Computed values

PbInSnTe$_3$ [P3m1] was studied in r²SCAN+rVV10, where its magnetic moment per atom equals 0.00 μB/atom. Within r²SCAN, Li2ThN2 [P-3] is found to have a density of 6.98 g cm⁻³, a decomposition energy ΔE$_d$ (compound minus competing phases) of -118 meV/atom and a cohesion energy of 4.95 eV per atom. Experiment gives it a density of 6.98 g/cm³ (X-ray density). Within r²SCAN+rVV10, MgCuGe [P4/nmm] is found to have a V/N of 16.1 Å^3/atom. Within r²SCAN, KAsH$_2$ [C2] is found to have an enthalpy of formation of -0.30 eV per atom. RbSb3O4I2 [P1] was studied in G0W0@r²SCAN (with r²SCAN's spin-orbit coupling added), where its calculated lowest direct energy gap at the G0W0 level including spin–orbit interaction equals 4.10 eV and its calculated ΔE$_g$ (direct minus fundamental, SOC-corrected G0W0) equals 0.12 eV. Rb$_2$Nb$_2$OSe$_5$ [P2$_1$] was studied in r²SCAN+rVV10, where its density equals 4.34 g cm⁻³, its decomposition energy ΔE$_d$ (compound minus competing phases) equals 66 meV/atom and its cohesion energy equals 4.51 eV per atom. Within r²SCAN+D4, HfSbTe [P4/nmm] is found to have a solar absorptance α$_s$ (flat surface) of 52 % and a ΔR between polarizations at 1064 nm of 6 points. Fe$_3$Ge [Fm$\bar{3}$m] was studied in r²SCAN, where its current polarization (j_↑ − j_↓)/(j_↑ + j_↓) equals 69 %, its smallest unscreened plasma frequency for any polarisation direction equals 6.16 eV, its largest principal value of the plasma frequency tensor equals 6.16 eV, its ρλ equals 8.1 10⁻¹⁶ Ω m², its minimum ρλ over the transport axes equals 8.1 10⁻¹⁶ Ω m² and its ρ$_{0λ}$ along the worst transport axis equals 8.1 10⁻¹⁶ Ω m². B$_2$O$_3$ [P3$_2$] was studied in GGA-PBEsol, where its V/N equals 7.4 Å^3/atom. In the lab, B2O3 (P3121) shows a volume of 9.05 Å³/atom (diffraction). Within r²SCAN+rVV10, ThSnPo [I4/mmm] is found to have a density of 10.06 g cm⁻³, a decomposition energy ΔE$_d$ (compound minus competing phases) of -110 meV/atom, a cohesion energy of 5.04 eV per atom and a DOS at the Fermi level of 0.17 per eV per atom. YAgSi [P$\bar{6}$m2] was studied in r²SCAN, where its magnetic moment per atom equals 0.00 μB/atom. LiNbO3-type ZnSnO$_3$ was studied in HSE, where its enthalpy of formation equals -1.59 eV per atom.